First-principles data

[DFT-HSE06] HNiOF (R3m), spins up-up-down-down: magnetization M = 0.00 μ_B/atom
[DFT-HSE06] B2 FeAl, uniaxial strain ∥ [110]: +2% (remark: doubtful: the cells may be in different spin or electronic states, so their differences needn't come from the stated change): magnetization M = 1.19 μ_B/atom
[rMS-RPBEl] MnRhNiAl (Pmmm, #47): magnetization M = 1.14 μ_B/atom
[DFT-PBEsol] FeCo4In5 (P4/mmm, #123), uniaxial strain ∥ [110]: +1.6%: magnetization M = 0.35 μ_B/atom
[MS-PBEl] Fe2Rh5Pt (I4/mmm): magnetization M = 0.97 μ_B/atom
[HSE12] MgCr3VTe8 (R3m, #160): magnetization M = 0.73 μ_B/atom
[DFT-HSE06] Co6Cu3AlIn2 (C2/m, #12): magnetization M = 0.84 μ_B/atom
[LDA (VWN)] Cm3CdO4 (R-3m, #166): magnetization M = 0.00 μ_B/atom
[DFT-HSE06] LaCu2O4 (I4_1/a, #88): magnetization M = 0.14 μ_B/atom
[MGGAC] TiFeIrZn (F-43m, #216), up-up-down-down magnetic structure: magnetization M = 0.00 μ_B/atom
[DFT-HSE06] Rb2CuNiCl6 (P-3m1, #164), +2% isotropic strain within the (0001) plane: magnetization M = 0.30 μ_B/atom
[DFT-r2SCAN] TiFe4Zn (F-43m), +0.8% biaxial strain in the (110) plane (remark: doubtful): magnetization M = 1.10 μ_B/atom
[DFT-r2SCAN] CaVO2H (P4/mmm, #123): magnetization M = 0.00 μ_B/atom
[r²SCAN+SOC] Ba2LaCoO6 (Fm-3m, #225): magnetization M = 0.20 μ_B/atom
[DFT-PBEsol] MnCo3Pd (Imm2), -2.4% biaxial strain in the (010) plane (remark: doubtful): magnetization M = 0.53 μ_B/atom
[PBEsol+U+SOC] wolframite-type NiMoO4: magnetization M = 0.33 μ_B/atom
[DFT-PBEsol] MgY2Ni9 (R3m), -1.5% biaxial strain in the (10-10) plane: magnetization M = 0.12 μ_B/atom
[AM05] Mn2AlPt (P4/mmm, #123) (remark: not the ground state): magnetization M = 1.27 μ_B/atom
[DFT-PBEsol] CoCrS2Br2, 2D slab, +2% uniaxial strain along the shortest lattice vector, other dimensions fixed: magnetization M = 0.50 μ_B/atom
[DFT-r2SCAN] FeCoAl (I4mm, #107), in the unit cell of FeCoGa: magnetization M = 1.39 μ_B/atom
[TASK] Sr2FeMoO6 (P4/mmm): magnetization M = 0.53 μ_B/atom [experiment: Sr2FeMoO6 (tetragonal, I4/m): saturation moment per atom 0.35 μB]
[r²SCAN+rVV10] CuCdZn2O4 (P3m1): magnetization M = 0.12 μ_B/atom
[N12] B20 CrGe (P213), +1.5% uniaxial strain along [111], other dimensions held: magnetization M = 0.37 μ_B/atom
[DFT-PBEsol] Fe6InSi (P-6m2): magnetization M = 1.59 μ_B/atom
[DFT (LDA)] Fe2Ni (Cmcm, #63): magnetization M = 1.57 μ_B/atom
[PBEsol+SOC] Ce2SnO (P4/nmm): magnetization M = 0.39 μ_B/atom
[DFT-PBEsol] V2SnO6 (P-31m, #162), AFM, alternating (11-20) planes: magnetization M = 0.00 μ_B/atom
[PBEsol+SOC] NpGa3 (P4/mmm, #123), uniaxial strain ∥ [110]: +0.75% (remark: not the ground state): magnetization M = 0.00 μ_B/atom
[DFT-r2SCAN] BaLa2FeO6 (R-3, #148) (remark: doubtful): magnetization M = 0.20 μ_B/atom
[DFT-r2SCAN] Co5Al (Amm2, #38), FM: magnetization M = 1.33 μ_B/atom
[HLE17] UMn2Ge2 (I4/mmm, #139), +3.6% biaxial strain in (001), no Poisson relaxation (remark: doubtful): magnetization M = 0.83 μ_B/atom [experiment: UMn2Ge2 (I4/mmm): net moment 1.2 μB/atom (roughly, at a low temperature, by pulsed-field magnetisation, on a single crystal)]
[DFT-r2SCAN] U3Ru2NiAl3 (P-62m, #189): magnetization M = 0.70 μ_B/atom